Simulation summary

tin sesquioxide (space group C2/m, #12)
functional: evGW0@r²SCAN
calculated E_g^dir: 3.341 eV

boron monoselenide (space group R-3m, #166)
functional: evGW0@PBEsol
calculated E_g^dir: 4.276 eV

RbCdSbBr3Cl3 (space group P1), +1.6% uniaxial strain along [100], other dimensions held
functional: HSE
calculated E_g^dir: 3.982 eV

Ga₂Cu₂Se₃S (space group C2, #5)
functional: GW (G₀W₀@HSE06)
calculated E_g^dir: 1.525 eV
expt.: CuGaS0.5Se1.5 (alloy, I-42d): optical gap = 1.67 eV (absorption)

sodium cadmium phosphate (space group I-4, #82), (100)-plane biaxial strain: -3%
functional: HSE
calculated E_g^dir: 5.528 eV

SnCuYSe₂S (space group Cc, #9)
functional: HLE16
calculated E_g^dir: 2.117 eV

Zr₂TiHfO₈ (zirconium titanium hafnium oxide) (space group C222, #21), using the Zr₂TiGeO₈ cell parameters
functional: evGW0@r²SCAN
calculated E_g^dir: 5.591 eV

Ba2GeO4 (space group Ama2)
functional: PBE0
calculated E_g^dir: 5.986 eV

ordered MgSe₀.₅Te₀.₅ (space group P4/mmm, #123)
functional: HSE
calculated E_g^dir: 1.673 eV

Y₄Se₃SCl₄ (space group Fmm2, #42), under +0.75% shear between [100] and [001]
functional: DSH
calculated E_g^dir: 4.269 eV

BiKSSe (space group R3m, #160)
functional: HSE
calculated E_g^dir: 2.306 eV

stannite copper cadmium germanium selenide, (001)-plane biaxial strain: -3.6%
functional: evGW0@r²SCAN
calculated E_g^dir: 0.469 eV
expt.: unstrained Cu2CdGeSe4 (tetragonal stannite, I-42m): band gap = 1.2 eV (single crystal, 300 K, optical absorption)

Cs₄AgI₃ (cesium silver iodide) (space group Cmmm, #65), under 8 GPa
functional: HSE
calculated E_g^dir: 1.376 eV

NaYS2 (space group R-3m)
functional: r²SCAN
calculated E_g^dir: 3.544 eV

MgAl2Se4 (space group I-42m)
functional: HSE06+D3(BJ)
calculated E_g^dir: 3.234 eV

nickel dioxide (space group R-3m, #166)
functional: DD-RSH-CAM
calculated E_g^dir: 3.634 eV

NaLiSO4 (space group I-4), on the lattice of NaLiSeO4
functional: TASK
calculated E_g^dir: 8.764 eV

SrAgAs (strontium silver arsenide) (space group P6₃/mmc, #194)
functional: PBE0
calculated E_g^dir: 1.004 eV

selenium dioxide (space group Ama2, #40)
functional: HSE12
calculated E_g^dir: 5.951 eV

fluorine (space group R-3m, #166), under 3 GPa
functional: HSE06+D3
calculated E_g^dir: 5.660 eV

calcium zinc oxysulfide (space group P6₃mc, #186), uniaxially strained by -0.75% along [11-20]
functional: SCAN0
calculated E_g^dir: 5.050 eV
expt.: unstrained CaZnOS (P63mc): band gap = 4.27 eV (powder, diffuse reflectance)

aluminum monoselenide (space group R-3m, #166)
functional: evGW0@PBEsol
calculated E_g^dir: 3.390 eV

ordered Sc₀.₇₅In₀.₂₅N (space group I4/mmm, #139)
functional: r²SCANh
calculated E_g^dir: 1.740 eV

La₆MoO₁₂ (lanthanum molybdenum oxide) (space group R-3, #148)
functional: M06-SX
calculated E_g^dir: 4.438 eV